Calculated properties

At the PBE level, a neutral Si vacancy in GeSiO4 [P2/c] (24-atom cell) shows a total spin moment m_s of the cell of 4 μB and a max. atomic spin moment m_s of 0.456 μB. At the PW91 level, a film with its surfaces parallel to the (001) planes of SnIn2 (t_film ≈ 7 Å, surface ∥ parent {110}_tet) shows a mean density of states in a window of roughly ±0.2 eV centred on E_F of 0.479 states/eV per atom. At the LDA level, Si3Ge2Sn [P3m1] shows a mean density of states in a window of roughly ±0.2 eV centred on E_F of 0.079 states/eV per atom. Experiment gives the (111) surface of LaB6 (Pm-3m) a work function of 2.8 eV (single crystal, (111) face, 300 K, field-emission retarding potential). According to PBE, a (1 1 1)-oriented LaB6 surface [Pm-3m] (slab thickness = 9.5 Å) has a vacuum work function of 4.15 eV. According to PBE0@PBE, a neutral S vacancy (site 1 of 2) in Cd3S2Se [P3m1] (supercell of 54 atoms) has a calculated largest energy gap near the Fermi level of 2.700 eV and a calculated highest occupied to lowest unoccupied eigenvalue gap of 2.700 eV. At the PBEsol level, a (11-20)-oriented R8 Ge surface (slab thickness 17.5 Å, H-passivated) (remark: doubtful) shows a mean density of states in a window of roughly ±0.2 eV centred on E_F of 0.047 states/eV per atom. According to mBJ, Cu substituting for Mg in clinopyroxene MgCaSi2O6 (1/4 substitution) has a total spin moment m_s of the cell of 1 μB and a max. atomic spin moment m_s of 0.848 μB. Experiment gives SnPb2Se3 (alloy, Fm-3m) a band gap of 0.1 eV (film, doped, 2 K, infrared Landau-level magneto-spectroscopy). At the r2SCAN level, a (1 0 0)-oriented SnPb2Se3 surface [I4/mmm] (slab thickness = 6.4 Å) shows a calculated VBM–CBM gap of 0.00 eV. At the PBE level, a nanosheet of GeP shows an electron affinity (EA) of 4.11 eV. At the PBEsol level, a neutral Sn vacancy in Sn2Au [Fm-3m] (24-atom host supercell, Sn-rich regime) shows an E_form of 0.22 eV. According to r2SCAN+rVV10, a neutral Nb antisite on the vanadium site in VNb2CN2 [I4/mmm] (30-atom supercell, referenced to the pure elements) (remark: doubtful: it includes the strain energy of another functional's geometry) has an E_form of 0.16 eV. At the MACE-MPA-0 (machine-learned potential) level, a (0 1 0)-oriented orthorhombic ZnGeN2 surface (slab thickness = 9.6 Å) shows a surface energy γ of 1.58 J m⁻². According to PBE+D3(BJ), a sheet of Mg2BrCl3 [C2/m] (2 layers) has a mean NN distance of 2.535 angstrom, a separation of the outermost nuclei along the surface normal of 9.257 angstrom and an average spacing between adjacent layers of 6.057 angstrom. According to PBE, the (11-20) surface of Ru2N [R-3m] (4.1 Å film) has a surface energy γ of 1.56 J m⁻². Experimentally, bulk PtCu3 (ordered L1_2, Pm-3m) has a band gap of 0 eV (metallic, no gap). According to PBEsol, a (1 1 1)-oriented Cu3Au-type PtCu3 surface (slab thickness = 4.2 Å) has a calculated VBM–CBM gap of 0.00 eV. According to PBEsol, a nanosheet of NbTaV2As4Br4 has an E_form of -0.38 eV per atom. At the rev-vdW-DF2 level, a neutral Te vacancy (next to 3 Nb) in NbWTe4 [P-6m2] (24-atom cell) shows an average outward relaxation of the first-neighbor shell around the defect of 0.255 angstrom and a displacement d_max of the most displaced host atom of 0.434 angstrom. According to PBEsol, a (11-20)-oriented Sn3CuAu2 surface [R-3c] (slab thickness = 7.4 Å) has a vacuum work function of 4.29 eV. According to PBE+D3(BJ), a neutral Mo antisite on the vanadium site (site 2 of 2) in MoWV2S8 [Pmm2] (supercell of 24 atoms) (remark: doubtful) has a mean density of states in a window of roughly ±0.4 eV centred on E_F of 0.366 states/eV per atom. At the r2SCAN+D3(BJ)-ATM level, Zn substituting for Ga in ordered Ga0.4Al0.6 [C2/m] (1/12 substitution) (remark: doubtful: it includes the strain energy of another functional's geometry) shows a ΔE_sub of -0.05 eV. At the PBEsol level, RuPt [C2/m] shows an E_form of 0.09 eV per atom. According to PBEsol, a (11-20)-oriented SnNaN surface [P63mc] (slab thickness = 5.0 Å) has an electron affinity (EA) of 2.21 eV. According to PBE, Fe substituting for Cu (16-fold site) in Cu5Lu [F-43m] (1/20 substitution) has a ΔE_sub of 1.12 eV. According to PBE, a (0 1 0)-oriented WNb2CN2 surface [Amm2] (slab thickness = 4.4 Å) has a vacuum work function of 4.10 eV.